Ba2CoSbO6 (C2/m) | r²SCAN+U | average volume per atom 14 Å³/atom
Zr2Pd2GaSb (R3m) | DFT (r2SCAN) | average volume per atom 21 Å³/atom
Li2PtIrTe4 (P-3m1) | DFT (r2SCAN) | average volume per atom 23 Å³/atom
Mn2FeIr5 (P4/mmm) | DFT (r2SCAN) | average volume per atom 14 Å³/atom
Zr2O (Pnnm) | DFT (r2SCAN) | average volume per atom 16 Å³/atom
U2Ni3Be (P63/mmc) | DFT (r2SCAN) | average volume per atom 14 Å³/atom
CoO(OH) (P212121) | DFT (r2SCAN) | average volume per atom 7 Å³/atom; vs expt.: CoO(OH) (P63/mmc): volume 7.77 Å³/atom (diffraction)
LaPt3Si (P4mm) | DFT (r2SCAN) | average volume per atom 19 Å³/atom
RbAlMo2O8 (P-3m1) | DFT (r2SCAN) | average volume per atom 17 Å³/atom
Tl3BiCl6 (P42/mmc) | DFT-PBE | average volume per atom 34 Å³/atom
Zr2AlGe2 (Pmmn) | DFT (r2SCAN) | average volume per atom 18 Å³/atom
Ti4SiSb2 (I4/mcm) | DFT-PBE | average volume per atom 19 Å³/atom
Ac2MnTcO6 (Pmma) | DFT (r2SCAN) | average volume per atom 13 Å³/atom
K3P (P63/mmc) | DFT (r2SCAN) | average volume per atom 35 Å³/atom
K2GdReH6 (Fm-3m) | DFT (r2SCAN) | average volume per atom 13 Å³/atom
Ca2YN2 (Pmmn) | DFT (r2SCAN) | average volume per atom 20 Å³/atom